First-principles data

We ran SevenNet-0 (machine-learned potential) on HfTaO4 [P4/mmm] and found that its lowest optical phonon at the zone centre (negative if imaginary) is -175.8 cm⁻¹. When AlB3N3P [Cm] (+2% biaxial strain parallel to (001)) is calculated with GFN1-xTB (tight binding) (remark: doubtful), the hole mass (harmonic mean over directions) is 0.502 m_e. We ran PBE+D4 on In2AlNSb2 [P3m1] (remark: without LO-TO splitting) and found that its highest zone-center phonon is 664 cm⁻¹. We ran PBE on Mn4CoP [P4/mcc] and found that its formation energy is -0.07 eV per atom. When Mg [Im-3m] is calculated with PBE (remark: doubtful), the mean Fermi velocity is 11.71 10⁵ m/s and the energy relative to the P63/mmc structure is 15.29 meV/atom. When PtNi3Al4 [R3] (on the lattice of PtNi3Ga4) is calculated with PBE, the mean distance to the nearest neighbour is 2.472 Å and the mean distance from the Al site to its 13 nearest neighbours is 2.733 Å. We ran PBE on Hf5MnSb2 [I4/mcm] and found that its magnetic moment is 0.11 μB per atom. We ran PBEsol on a sheet of VSeTe (+0.75% uniaxial strain in its plane, at right angles to a shortest lattice vector) and found that its density of states within about 0.2 eV of the Fermi level is 0.408 states/eV per atom, its spin polarisation near the Fermi level is -13.45 %, its largest spin moment on one atom is 0.780 μB, its energy relative to the unstrained cell is 0.368 meV/atom and its uniaxial stress, positive in tension is 0.518 N/m. We ran PET-OMat-S (machine-learned potential) on SnGeSeTe [R3m] (+0.5% biaxial strain in the (11-20) plane) and found that its volume is 28.7 Å³ per atom. When La2FeHfS6 [Fm-3m] is calculated with PBEsol, the density is 5.939 g/cm³, the mean distance to the nearest neighbour is 2.431 Å, the lattice constant a is 9.236 Å and the mean distance from the Hf site to its 6 nearest neighbours is 2.425 Å. When La3FeAl2O9 [P-3m1] is calculated with CHGNet 0.3.0 (machine-learned potential), the lowest optical phonon at the zone centre (negative if imaginary) is -138.2 cm⁻¹. When ordered Mg0.5Zn0.5O [R-3m] (-2.4% biaxial strain parallel to (0001)) is calculated with PBE0@PBE, the computed band gap is 5.06 eV. Experiment gives Mg0.5Zn0.5O (alloy) a band gap of 4.5 eV (film, metastable solid solution). When NiAg3 [P4/mmm] (ε = -1.5% along [110], all other strain components zero) is calculated with PBEsol, the mean distance to the nearest neighbour is 2.657 Å, the shortest distance from Ni to its first shell of neighbours is 2.611 Å and the longest distance from Ni to its first shell of neighbours is 2.795 Å. We ran LDA on SnSi3CGe3 [Pmm2] (remark: doubtful: it includes the strain energy of another functional's geometry) and found that its formation energy is 0.25 eV per atom. We ran MACE-MPA-0 (machine-learned potential) on yttrium(III) oxide [R-3c] (at 2 gigapascals) and found that its volume is 14.7 Å³ per atom. Experiment gives Y2O3 (Ia-3) at ambient pressure a volume of 14.87 Å³/atom (diffraction). We ran PBEsol on HgZrH6 [R-3m] and found that its volume is 8.2 Å³ per atom. We ran PBE on platinum and found that its volume is 15.6 Å³ per atom. As measured, it has a volume of 15.08 Å³/atom (diffraction). We ran MACE-MPA-0+D3(BJ) (machine-learned potential) on layered Li2MnO3 [C2/m] (at 6 gigapascals) and found that its volume is 8.1 Å³ per atom. Experiment gives Li2MnO3 (C2/m) at ambient pressure a volume of 8.32 Å³/atom (diffraction). We ran revPBE on In2AsSb [P-4m2] (remark: doubtful) and found that its elastic constant C44 is 27.28 GPa, its Poisson's ratio (Hill average) is 0.275, its Vickers hardness (empirical estimate) is 3.159 GPa, its longitudinal speed of sound in a polycrystal is 3.574 km/s, its transverse speed of sound in a polycrystal is 1.990 km/s and its elastic Debye temperature is 204.6 K. We ran PBEsol on ordered CsPbBr1.5I1.5 [Cmmm] and found that its bulk modulus is 18 GPa. We ran PBE+D3(BJ) on sodium tetrabromogallate [Cmcm] and found that its formation energy is -1.28 eV per atom. We ran PBE on Y4FeGa6Ge6 [Im-3m] and found that its formation energy is -0.48 eV per atom. When B1 tin carbide is calculated with r²SCAN, the density of states within about 0.2 eV of the Fermi level is 0.391 states/eV per atom and the mean Fermi velocity is 6.825 10⁵ m/s. We ran PBEsol on SnBi2Se4 [Cmme] and found that its energy relative to the I-4m2 order is -2.277 meV/atom.